triclinic Hf4Mg3Zr2 (P-1) by r²SCAN => density of states within about 0.4 eV of the Fermi energy 0.630 states/eV per atom, Hill shear modulus 51.61 GPa, VRH Young's modulus 126.9 GPa, frequency of the highest optical mode at Γ in the computed cell 247.8 cm-1, mixing enthalpy with respect to R-3m MgZr2 and R-3m MgHf2 2.701 meV per atom, Poisson's ratio (Voigt–Reuss–Hill average) 0.229
rhombohedral Ge2NiPtTi2 (R3m), -2% [0001] uniaxial strain by GGA-PBEsol (remark: doubtful) => static dielectric constant ε0 26
cubic In6Ti (Fm-3m) by r2SCAN+D3(BJ)-ATM => calculated energy band gap 0.0 eV
MoAgPt (I4mm) by vdW-DF-cx (remark: doubtful: it includes the strain energy of another functional's geometry) => E_form 0.0 eV/atom
trigonal MnNiPdSe6 (P312) by MS2 (remark: not the ground state) => density of states within about 0.2 eV of the Fermi energy 0.298 states/eV per atom, degree of spin polarisation around EF 16.72 %, highest spin magnetic moment among all atomic sites 2.991 μB
tetragonal Br5ClRb2Te (I4) by DD-RSH-CAM+SOC => calculated energy band gap 3.5 eV
zinc-blende GaN (F-43m), biaxial ε∥ = -1.2%, (110) plane by r²SCAN (remark: without LO-TO splitting) => maximum zone-center phonon frequency (no LO-TO splitting) 566 cm-1; vs experiment: unstrained GaN (F-43m): highest zone-centre phonon 552 cm⁻¹
cubic AlMgSc2 (Fm-3m) by MS2 => density of states within about 0.2 eV of the Fermi energy 0.587 states/eV per atom, average band velocity magnitude at EF 3.553 10⁵ m/s
orthorhombic As3B4N (Amm2) by HSE => calculated minimum vertical band gap 0.342 eV
trigonal IKO6Pt (P312), biaxial ε∥ = +0.75%, (11-20) plane by r²SCAN => (11-20) out-of-plane strain -0.475 %
monoclinic CrMn2Ta2V (C2/m) by r²SCAN (remark: doubtful) => density of states within about 0.2 eV of the Fermi energy 0.801 states/eV per atom, degree of spin polarisation around EF 37.20 %, highest spin magnetic moment among all atomic sites 2.110 μB
cubic Mo2Ti (Fd-3m) by HSEsol => calculated energy band gap 0.0 eV
rhombohedral Fe2LaSi (R-3m) by r²SCAN => E_form -0.2 eV/atom
CrB-type VB (Cmcm), -2.4% uniaxial strain along [010] by r²SCAN => atomic volume 9 Å³/atom; vs experiment: unstrained VB (Cmcm): volume 9.16 Å³/atom (295 K, diffraction)
monoclinic Cu2Ga2SeTe3 (C2) by HSE => calculated minimum vertical band gap 1.297 eV
tetragonal AlNbPd2 (P4/mmm) by GGA-PBEsol => atomic volume 15 Å³/atom
orthorhombic CoTi3 (Immm) by HSE => atomic volume 15 Å³/atom
tetragonal CaGaTi (P4/nmm) by PET-MAD-S 1.6 (machine-learned potential) => E_form -0.4 eV/atom
orthorhombic Au3Pd (Pmm2) by GGA-PBEsol => λe-ph 0.123, electron mean free path λ (300 K) 35.52 nm
LuPdAs (Pnma) by DFT-LDA => density of states within about 0.4 eV of the Fermi energy 0.114 states/eV per atom
tetragonal BiTi2 (I4/mmm) by HISS => atomic volume 20 Å³/atom
rhombohedral BBr2KMg2O3 (R32) by MS1 => electron effective mass 0.47 mₑ
chalcopyrite N2SiZn by r²SCAN => electron effective mass 0.33 mₑ
orthorhombic Al6NP5 (Pmm2) by GGA-PBEsol (remark: doubtful: the gap is so narrow that the bands may be inverted) => electron effective mass 0.23 mₑ